Simulation summary

When ScH2 (Fm-3m) is measured, the volume is 9.12 Å³/atom (diffraction).
Task: estimate the WC result for fluorite-type ScH2 [Fm-3m].
Answer: volume 8.8 Å³ per atom

When unstrained AlN (P63mc) is measured, the volume is 10.43 Å³/atom (diffraction).
Q: What does PBE+D3(BJ) give for 2H-aluminum nitride (+0.5% biaxial strain in the (10-10) plane)?
A: The volume is 10.5 Å³ per atom.

Task: estimate the PET-OMAD-S (machine-learned potential) result for ordered HfSi₀.₂₅Ge₀.₇₅S [No. 121].
Answer: volume 16.7 Å³ per atom

Task: estimate the DFT (LDA) result for TaTiC₂ [No. 123] (1 + 1 superlattice).
Answer: volume 10.3 Å³ per atom

As measured, LuBi2O4Cl (P4/mmm) has a volume of 16.18 Å³/atom (diffraction).
Q: What does DFT (PBEsol) give for LuBi2O4Cl [P4/mmm]?
A: The volume is 16.1 Å³ per atom.

Task: estimate the DFT (LDA) result for V3Cr [Fm-3m].
Answer: volume 12.1 Å³ per atom

Task: estimate the PBEsol+SOC result for AlBPSb [No. 156] (+1.6% uniaxial strain along [0001]).
Answer: volume 19.6 Å³ per atom

In experiments on unstrained BP (F-43m), the volume is 11.68 Å³/atom (diffraction).
Q: What does SCAN give for wurtzite boron phosphide [No. 186] (+0.8% biaxial strain in the (11-20) plane)?
A: The volume is 11.8 Å³ per atom.

Task: estimate the DFT (PBEsol) result for L12 titanium trialuminide [No. 221].
Answer: volume 15.4 Å³ per atom

Experiment gives unstrained BaTe (Fm-3m) a volume of 42.62 Å³/atom (diffraction).
Q: What does DFT (PBEsol) give for rock-salt BaTe [Fm-3m] (-0.75% uniaxial strain along [001])?
A: The volume is 41.6 Å³ per atom.

Task: estimate the DFT (PBEsol) result for AgCuIn2 [P-3m1].
Answer: volume 20.1 Å³ per atom

In the lab, Hf (P63/mmc) shows a volume of 22.35 Å³/atom (diffraction).
Task: estimate the WC result for fcc hafnium.
Answer: volume 21.5 Å³ per atom

When HfN (Fm-3m) at ambient pressure is measured, the volume is 11.53 Å³/atom (diffraction).
Q: What does DFT (PBEsol) give for δ-hafnium nitride (at 5 GPa)?
A: The volume is 11.2 Å³ per atom.

In the lab, unstrained ScB2 (P6/mmm) shows a volume of 10.08 Å³/atom (diffraction).
Q: What does DFT (PBE) give for AlB2-type ScB2 [P6/mmm] (+0.8% biaxial strain in the (10-10) plane)?
A: The volume is 10.2 Å³ per atom.

Task: estimate the DFT (PBEsol) result for C15 CaPt₂.
Answer: volume 18.3 Å³ per atom

When CaF2 (Fm-3m) is measured, the volume is 13.50 Å³/atom (100 K, diffraction).
Q: What does DFT (LDA) give for CaF₂ (calcium fluoride) [No. 225]?
A: The volume is 12.5 Å³ per atom.